We ran HSE03 on AlCuI3Br [Cm, No. 8] (at 1.5 GPa) and found that its calculated band-gap energy is 1.27 eV.

When CoPtPd2Si4 [Pm] (+0.75% uniaxial strain along [001]) is calculated with WC, the calculated band-gap energy is 0.00 eV.

When GeSi2N4 [Cc, No. 9] (+1% biaxial strain in the (010) plane, other dimensions held) is calculated with PBE+D3(BJ), the calculated band-gap energy is 3.02 eV.

We ran LDA on V3Au2S6Te [P-62m, No. 189] and found that its calculated band-gap energy is 0.00 eV.

When SnSi2O6 [C2] (+1% uniaxial strain along [001]) is calculated with PBEsol, the calculated band-gap energy is 3.31 eV.

We ran HSEsol on Cu5Na3O4 [Cm, No. 8] (-1.6% biaxial strain in the (001) plane) and found that its calculated band-gap energy is 2.19 eV.

When ZnWO4 [C2/c] is calculated with HSE06@PBE, the calculated band-gap energy is 4.92 eV.

When ordered In0.5Ga1.5NAs [Pm, No. 6] is calculated with MS2, the calculated band-gap energy is 0.00 eV.

We ran HSE06@PBE on PdRb2C2 [P-3m1, No. 164] and found that its calculated band-gap energy is 2.51 eV. Experimentally, it has an optical gap of 2.77 eV (at the absorption edge's inflection point, at an unstated temperature, by diffuse reflectance, on a powder).

We ran GLLB-SC on ordered Ga1.5Al0.5O3 [Cm, No. 8] and found that its calculated band-gap energy is 5.14 eV. In the lab, Ga1.5Al0.5O3 (alloy, monoclinic beta, C2/m) shows a band gap of 5.15 eV (film, XPS energy loss onset).

We ran HSE06@PBE on TaTlS3 [Pnma, No. 62] and found that its calculated band-gap energy is 1.26 eV. In experiments on TaTlS3 (Pnma), the band gap is 0.78 eV (chain structure of edge-sharing double octahedra, powder, optical measurement).

We ran PBEsol on Nb2ZrN3 [Immm, No. 71] (+2% biaxial strain in the (001) plane, other dimensions held) and found that its calculated band-gap energy is 0.00 eV.

When BaCaZr2O6 [P4/mmm] is calculated with HSE06@PBE, the calculated band-gap energy is 5.12 eV.

When Nb2Pd3Se8 [Pbam, No. 55] (+1% biaxial strain in the (001) plane) is calculated with HSE06@PBE, the calculated band-gap energy is 1.11 eV.

We ran LDA+U on TiVO4 [Pnc2] and found that its calculated band-gap energy is 0.90 eV.

We ran rev-vdW-DF2 on ZrO2 [P42/nmc] (-1.5% biaxial strain in the (001) plane) and found that its calculated band-gap energy is 4.13 eV. Experimentally, unstrained ZrO2 (tetragonal, P42/nmc) has a band gap of 5.8 eV.

We ran WC on NbLuO4 [P2/c, No. 13] and found that its calculated band-gap energy is 3.36 eV.

When WZ InP is calculated with HSE06, the calculated band-gap energy is 1.33 eV. Experiment gives InP (P63mc) a band gap of 1.42 eV (nanostructure, 300 K, photoluminescence).

We ran PBEsol on Nb2Ti2CN3 [Pmmm, No. 47] (+0.5% uniaxial strain along [010]) and found that its calculated band-gap energy is 0.00 eV.

When Na3PO4 [I-42m, No. 121] (on the lattice of Na3VO4) is calculated with RPBE+U, the calculated band-gap energy is 3.63 eV.

We ran PBE on Mo2WZrN4 [P-3m1, No. 164] (+1.2% biaxial strain in the (0001) plane) and found that its calculated band-gap energy is 0.00 eV.

We ran r2SCAN on Pt3Sn7 [Im-3m] and found that its calculated band-gap energy is 0.00 eV.

We ran HSE06@PBE on ordered Ga0.5Al0.5Sb [Cm, No. 8] (+3.6% uniaxial strain along [100]) and found that its calculated band-gap energy is 1.02 eV.

We ran B3LYP+D3(BJ)-ATM on LuYSc2O6 [Imm2] and found that its calculated band-gap energy is 5.39 eV.